Calculations on O3-NaRhO2 in #166 ((0001) in-plane biaxial strain of -4.5%) with GW (G0W0@PBEsol) yield a theoretical direct band gap of 2.677 eV. Experimentally, unstrained NaRhO2 (R-3m) has a band gap of 1.8 eV (298 K, UV-vis diffuse reflectance).
Calculations on hexagonal lithium iodide (LiI) in #186 with DFT-HSE06 yield a theoretical direct band gap of 5.152 eV. As measured, LiI (P63mc) has an optical gap of 6.12 eV (film, exciton spectrum).
Calculations on antifluorite potassium telluride (-1% strain applied along the [001] axis) with WC yield a theoretical direct band gap of 2.377 eV.
Calculations on tetragonal TiSiC2 in #115 with DFT-HSE06 yield a theoretical direct band gap of 1.636 eV.